cubic Co10GeB3 in Fm-3m, no. 225 by r2SCAN -> μ_0M_s 0.99 T, degree of spin polarisation at the Fermi energy -73 %
monoclinic yttrium tantalum carbide (Y2Ta2C3) in C2/m, no. 12 by r2SCAN -> Re(ε) at 633 nm 2.4, imaginary part of the dielectric function at 633 nm 15
ZnSnF4 in P-1 by r2SCAN -> linear pressure coefficient of Eg -123 meV/GPa, calculated derivative of the band gap with respect to ln V 4.18 eV, calculated derivative of the smallest direct gap with respect to ln V 4.18 eV, bulk modulus (K) 34.1 GPa
hexagonal scandium palladium antimonide (ScPdSb) in P6_3mc, no. 186 by r2SCAN -> calculated band gap including spin-orbit coupling 0.00 eV; vs lab value: ScPdSb (F-43m): band gap = 0.23 eV
tetragonal calcium nickel palladium antimonide (Ca2NiPd3Sb4) in P-4m2, no. 115 by r2SCAN -> average QTAIM charge of Ca 1.46 e, average QTAIM charge of Ni -0.23 e, average QTAIM charge of Pd -0.75 e, average QTAIM charge of Sb -0.11 e
pyrochlore Bi2Sn2O7 in Fd-3m by r2SCAN -> electron effective mass m* 0.41 mₑ
Ba3AuAl4 in Pmmn by r2SCAN -> N(EF) 0.36 per eV per atom
tetragonal yttrium titanium ruthenium silicide (Y2TiRuSi2) in P-4m2, no. 115 by HSE06 -> calculated energy gap 0.00 eV
Ba3SiO in Pm-3m by r2SCAN+rVV10 -> position of the reflectivity dip 430 nm, reflectance at the dip 30 %
C14H14CoN8O2 in P21/c by r2SCAN+rVV10 -> mean combined spin moment of each Co atom and the polarization it induces 3 Bohr magnetons
orthorhombic Tl2Pd3P4O14 in Imma, no. 74 by r2SCAN -> 6s orbital population per Tl atom (occupied states) 1.9, Tl 6s-band center vs. VBM (occupied states) -3.17 eV, 6p orbital population per Tl atom (occupied states) 0.4, Tl 6p-band center vs. VBM (occupied states) -3.91 eV, 4d orbital population per Pd atom (occupied states) 8.6, Pd 4d-band center vs. VBM (occupied states) -1.57 eV
triclinic C6H16Br6N4O4Re in P-1, no. 2 by r2SCAN+rVV10 -> total magnetic moment per atom 0.08 μB/atom
tetragonal Co-Rh-Pt compound CoRh4Pt in P4/mmm, no. 123 by r2SCAN -> ħω_p 6.34 eV, √⟨v_F²⟩ 3.89 ×10⁵ m/s, resistivity–mean free path product (ρλ) 5.43 ×10⁻¹⁶ Ω m², lowest free-carrier plasma energy 5.44 eV, highest plasma frequency ωp in any direction 6.74 eV, resistivity–mean free path product along the best axis 4.71 ×10⁻¹⁶ Ω m²
tetragonal Cr-Co-Ni compound CrCoNi2 in I-4m2, no. 119 by r2SCAN -> ρλ product along the least favorable axis 10.6 ×10⁻¹⁶ Ω m², degree of spin polarization of the current 6 %
ScOF in Pbca by HSE06 -> calculated energy gap 6.53 eV
orthorhombic calcium lead sulfide (CaPb2S3) in Immm, no. 71 by r2SCAN shifted to the HSE06 gap with spin–orbit coupling -> long-wavelength limit of the optical refractive index n∞ 3.22, electronic part of the relative permittivity (εel) 10.4, real part of the complex refractive index at 589 nm 3.71, long-wavelength birefringence 0.386, birefringence at 589 nm 0.400, photon energy hν at the 1 per micron onset of direct absorption 1.32 eV
tetragonal La-Mg-Pd-Al compound LaMgPd2Al in P4/nmm, no. 129 by r2SCAN -> 5d orbital population per La atom (occupied states) 2.1, occupied La 5d band centre relative to EF -2.26 eV, 4f orbital population per La atom (occupied states) 0.2, occupied La 4f band centre relative to EF -1.95 eV, 4d orbital population per Pd atom (occupied states) 9.4, occupied Pd 4d band centre relative to EF -3.49 eV
tetragonal bismuth gallium selenide (BiGa2Se4) in P4/nnc, no. 126 by r2SCAN+rVV10 -> second-order elastic constant C11 52.9 GPa, second-order elastic constant C12 3.6 GPa, second-order elastic constant C13 10.7 GPa, second-order elastic constant C33 86.3 GPa, second-order elastic constant C44 18.0 GPa, second-order elastic constant C66 15.1 GPa
RhPtAgSn in F-43m by r2SCAN (remark: elastically unstable) -> second-order elastic constant C11 96.2 GPa, second-order elastic constant C12 219 GPa, second-order elastic constant C44 72.4 GPa
rhombohedral cesium potassium magnesium fluoride (Cs3K3MgF8) in R-3m, no. 166 by r2SCAN shifted to the HSE06 gap -> long-wavelength limit of the optical refractive index n∞ 1.43, electronic part of the relative permittivity (εel) 2.05, real part of the complex refractive index at 589 nm 1.44, long-wavelength birefringence 0.002, birefringence at 589 nm 0.002, Abbe no. 85
monoclinic barium platinum bismuth arsenide (BaPt2BiAs) in P2_1/m, no. 11 by r2SCAN -> ΔEf -0.76 eV per atom
orthorhombic Ca-Fe-Al compound CaFe2Al10 in Cmcm, no. 63 by r2SCAN -> ΔEf -0.23 eV per atom
tetragonal bismuth copper gallium selenide (BiCu2GaSe4) in I-42m, no. 121 by r2SCAN with spin–orbit coupling -> Eg (r2SCAN+SOC) 0.18 eV
hexagonal vanadium molybdenum selenide (VMo3Se8) in P-6m2, no. 187 by HSE06 -> calculated energy gap 0.18 eV